With PBE, we obtain for rhombohedral WTi4C5 [R-3m] (+1.2% axial strain in the [0001] direction) a unit-cell edge length a of 3.057 Å, a c-axis lattice parameter of 38.18 Å, a crystal density of 7.020 g/cc, a mean nearest-neighbour distance of 2.167 Å, a shortest bond length from Ti to its first coordination sphere of 2.158 Å and a maximum first-shell Ti–neighbour separation r_max of 2.191 Å.

With r²SCAN, we obtain for Zr3TaAl2C2 [P3m1] (-1.5% uniaxial strain along [0001]) a unit-cell edge length a of 3.264 Å, a c-axis lattice parameter of 14.19 Å, a crystal density of 6.755 g/cc, a mean nearest-neighbour distance of 2.427 Å, a shortest bond length from C to its first coordination sphere of 2.206 Å and a maximum first-shell C–neighbour separation r_max of 2.299 Å.

With PBEsol, we obtain for orthorhombic Pb2SbTaO6 [Amm2] a unit-cell edge length a of 8.132 Å, a lattice parameter b of 6.186 Å, a c-axis lattice parameter of 6.111 Å, a crystal density of 8.784 g/cc and a mean nearest-neighbour distance of 2.064 Å.

With PBE, we obtain for triclinic Co2Ir2NiCu3 [P1] a unit-cell edge length a of 4.504 Å, a lattice parameter b of 5.208 Å, a c-axis lattice parameter of 8.590 Å, a crystal density of 12.58 g/cc, a mean nearest-neighbour distance of 2.507 Å and a shortest bond length from Co to its first coordination sphere of 2.448 Å.

With PBE, we obtain for trigonal SnSi5C4Ge2 [P3m1] a unit-cell edge length a of 3.420 Å, a c-axis lattice parameter of 17.36 Å, a crystal density of 4.272 g/cc, a mean nearest-neighbour distance of 1.992 Å, a shortest bond length from C to its first coordination sphere of 1.870 Å and a maximum first-shell C–neighbour separation r_max of 2.053 Å.

With PBEsol, we obtain for monoclinic Hf2TaNi2Si3 [Cm] (-1.6% (001) biaxial strain) a unit-cell edge length a of 9.430 Å, a lattice parameter b of 3.718 Å, a c-axis lattice parameter of 12.89 Å, a crystal density of 10.87 g/cc, a mean nearest-neighbour distance of 2.395 Å and a shortest bond length from Ta to its first coordination sphere of 2.618 Å.

With r2SCAN+D3(BJ), we obtain for tetragonal SnZnO2 [P4mm] a unit-cell edge length a of 3.831 Å, a c-axis lattice parameter of 4.576 Å, a crystal density of 5.342 g/cc and a mean nearest-neighbour distance of 2.049 Å.

Calculations on half-Heusler GdPtBi with PBEsol yield a unit-cell edge length a of 6.686 Å, a crystal density of 12.48 g/cc and a mean nearest-neighbour distance of 2.895 Å. Experiment gives it a = 6.684 Å (single crystal, powder X-ray diffraction).

With PBE, we obtain for a 2D slab of Bi3SbTe6 a unit-cell edge length a of 4.397 Å, a lattice parameter b of 7.629 Å, a mean nearest-neighbour distance of 3.083 Å and a vertical height h between the lowest and highest atoms of 7.555 Å.

Calculations on hexagonal ordered MnSe0.25Te0.75 [P-6m2] with PBEsol (remark: not the ground state) yield a unit-cell edge length a of 4.019 Å, a crystal density of 7.132 g/cc and a mean nearest-neighbour distance of 2.705 Å.

With PBE, we obtain for rhombohedral HfZrMo4N6 [R3] (-0.8% (0001) biaxial strain) a unit-cell edge length a of 5.036 Å, a c-axis lattice parameter of 17.40 Å, a crystal density of 9.614 g/cc, a mean nearest-neighbour distance of 2.202 Å, a shortest bond length from Mo to its first coordination sphere of 2.188 Å and a maximum first-shell Mo–neighbour separation r_max of 2.233 Å.

Calculations on rhombohedral GeSiCSn [R3m] (+2% axial strain in the [0001] direction) with PBEsol yield a unit-cell edge length a of 3.714 Å, a c-axis lattice parameter of 18.73 Å, a crystal density of 5.154 g/cc, a mean nearest-neighbour distance of 2.103 Å, a shortest bond length from Si to its first coordination sphere of 1.903 Å and a maximum first-shell Si–neighbour separation r_max of 1.903 Å.

With PBE, we obtain for monoclinic Bi3SbPO4Cl [Cm] (+2.4% (001) biaxial strain) a unit-cell edge length a of 12.98 Å, a lattice parameter b of 3.947 Å, a c-axis lattice parameter of 7.903 Å, a crystal density of 7.371 g/cc, a mean nearest-neighbour distance of 2.346 Å and a shortest bond length from Bi to its first coordination sphere of 2.155 Å.

Calculations on cubic perovskite KNbO3 (-2.4% axial strain in the [111] direction) with PBE yield a unit-cell edge length a of 4.005 Å, a crystal density of 4.656 g/cc, a mean nearest-neighbour distance of 2.163 Å, a shortest bond length from O to its first coordination sphere of 2.002 Å, a maximum first-shell O–neighbour separation r_max of 2.002 Å and an average strain perpendicular to the loading direction of 0.669 %. Experimentally, unstrained KNbO3 (cubic perovskite, Pm-3m) has a density of 4.634 g/cm³ (calculated from crystal structure). Experimentally, unstrained KNbO3 (cubic, Pm-3m) has a = 4.022 Å (phase above 435 C).

Calculations on monoclinic Cd5ZnSSe5 [Pm] with PBE yield a unit-cell edge length a of 7.448 Å, a lattice parameter b of 4.281 Å, a c-axis lattice parameter of 10.55 Å, a crystal density of 5.203 g/cc, a mean nearest-neighbour distance of 2.594 Å and a β angle of the conventional unit cell of 90.02 deg.

With rev-vdW-DF2, we obtain for hexagonal ZrWSn2S4 [P-6m2] (+1.5% (0001) biaxial strain) a unit-cell edge length a of 3.394 Å, a c-axis lattice parameter of 18.13 Å, a crystal density of 5.884 g/cc, a mean nearest-neighbour distance of 2.537 Å, a shortest bond length from Zr to its first coordination sphere of 2.559 Å and a maximum first-shell Zr–neighbour separation r_max of 2.559 Å.

Calculations on monoclinic MgCdZn2Te4 [Pm] with PBEsol yield a unit-cell edge length a of 7.637 Å, a lattice parameter b of 4.423 Å, a c-axis lattice parameter of 7.720 Å, a crystal density of 5.244 g/cc, a mean nearest-neighbour distance of 2.672 Å and a β angle of the conventional unit cell of 109.2 deg.

Calculations on K3NaCr2O8 [P-3m1] (+1% uniaxial strain along [0001]) with PBEsol yield a unit-cell edge length a of 5.812 Å, a c-axis lattice parameter of 7.560 Å, a crystal density of 2.796 g/cc, a mean nearest-neighbour distance of 1.920 Å, a shortest bond length from K to its first coordination sphere of 2.593 Å and a maximum first-shell K–neighbour separation r_max of 2.907 Å. In experiments on unstrained K3NaCr2O8 (P-3m1), a = 5.858, c = 7.523 Å. In experiments on unstrained K3NaCr2O8 (hexagonal, P-3m1), the density is 2.767 g/cm³.

Calculations on trigonal InGaAl2N4 [P3m1] with PBEsol yield a unit-cell edge length a of 3.227 Å, a c-axis lattice parameter of 10.56 Å, a crystal density of 5.138 g/cc and a mean nearest-neighbour distance of 1.930 Å.

Calculations on In3GaTe4 [I-42m] with PBEsol yield a unit-cell edge length a of 8.273 Å, a c-axis lattice parameter of 6.897 Å, a crystal density of 6.505 g/cc and a mean nearest-neighbour distance of 2.880 Å.

Calculations on Ga8P3As2Sb3 [Pm] (+1.2% biaxial strain in the (100) plane) with PBE yield a unit-cell edge length a of 7.110 Å, a lattice parameter b of 8.352 Å, a c-axis lattice parameter of 7.234 Å, a crystal density of 4.788 g/cc, a mean nearest-neighbour distance of 2.484 Å and a shortest bond length from Sb to its first coordination sphere of 2.607 Å.

With PBE, we obtain for orthorhombic ZrWNi [Imma] (FM ordering) a unit-cell edge length a of 5.099 Å, a lattice parameter b of 5.164 Å, a c-axis lattice parameter of 7.516 Å, a crystal density of 11.20 g/cc and a mean nearest-neighbour distance of 2.711 Å.

Calculations on trigonal Y3Sc2AlN6 [P3m1] (+2.4% axial strain in the [11-20] direction) with PBE yield a unit-cell edge length a of 3.302 Å, a c-axis lattice parameter of 15.98 Å, a crystal density of 5.067 g/cc, a mean nearest-neighbour distance of 2.272 Å, a shortest bond length from Sc to its first coordination sphere of 2.276 Å and a maximum first-shell Sc–neighbour separation r_max of 2.334 Å.

Calculations on Y2InGa3N6 [P31m] (-2% biaxial strain in the (0001) plane) with PBEsol yield a unit-cell edge length a of 5.826 Å, a c-axis lattice parameter of 5.644 Å, a crystal density of 5.864 g/cc, a mean nearest-neighbour distance of 1.999 Å, a shortest bond length from Ga to its first coordination sphere of 1.917 Å and a maximum first-shell Ga–neighbour separation r_max of 2.038 Å.

With PBEsol, we obtain for hexagonal ZrC [P6_3mc] (-3% (0001) biaxial strain) a unit-cell edge length a of 3.541 Å, a c-axis lattice parameter of 46.23 Å, a crystal density of 5.465 g/cc, a mean nearest-neighbour distance of 2.162 Å, a shortest bond length from C to its first coordination sphere of 2.148 Å and a maximum first-shell C–neighbour separation r_max of 2.202 Å. Measurements on unstrained ZrC (Fm-3m) find a density of 6.63 g/cm³ (298 K).

Calculations on calcite-type ScBO3 with PBEsol yield a unit-cell edge length a of 4.765 Å, a c-axis lattice parameter of 15.22 Å, a crystal density of 3.455 g/cc and a mean nearest-neighbour distance of 1.531 Å. Experiment gives ScBO3 (R-3c) a = 4.759, c = 15.321 Å and a density of 3.45 g/cm³ (calcite type).

Calculations on hexagonal WBiI [P-6m2] (pressurized to 1 GPa) with rev-vdW-DF2 yield a unit-cell edge length a of 3.380 Å, a c-axis lattice parameter of 15.13 Å, a crystal density of 11.54 g/cc, a mean nearest-neighbour distance of 2.860 Å, a shortest bond length from W to its first coordination sphere of 2.825 Å and a maximum first-shell W–neighbour separation r_max of 2.895 Å.

Calculations on monoclinic ordered InP0.625As0.375 [Pm] with PBE yield a unit-cell edge length a of 6.993 Å, a lattice parameter b of 8.528 Å, a c-axis lattice parameter of 7.382 Å, a crystal density of 4.896 g/cc, a mean nearest-neighbour distance of 2.594 Å and a β angle of the conventional unit cell of 90.01 deg.

With PBEsol, we obtain for monoclinic ordered Ta0.2Nb0.8N [C2/m] a unit-cell edge length a of 10.33 Å, a lattice parameter b of 3.057 Å, a c-axis lattice parameter of 7.634 Å, a crystal density of 9.816 g/cc, a mean nearest-neighbour distance of 2.154 Å and a β angle of the conventional unit cell of 119.1 deg.

With PBEsol, we obtain for monoclinic W2Mo2Ge3Si5 [Pm] (+2% axial strain in the [010] direction) a unit-cell edge length a of 4.579 Å, a lattice parameter b of 4.676 Å, a c-axis lattice parameter of 7.924 Å, a crystal density of 8.984 g/cc, a mean nearest-neighbour distance of 2.597 Å and a shortest bond length from W to its first coordination sphere of 2.591 Å.

Calculations on Ta2Nb3MoC6 [P3m1] with PBEsol yield a unit-cell edge length a of 3.133 Å, a c-axis lattice parameter of 15.30 Å, a crystal density of 10.32 g/cc and a mean nearest-neighbour distance of 2.206 Å.

With PBEsol, we obtain for cubic PdMn [Pm-3m] (pressurized to 10 GPa) a unit-cell edge length a of 3.013 Å, a crystal density of 9.794 g/cc, a mean nearest-neighbour distance of 2.610 Å and a ⟨d_NN⟩ (Pd site, 8-fold coordination) of 2.610 Å. Measurements on PdMn (Pm-3m) at ambient pressure find a = 3.15 Å (diffraction).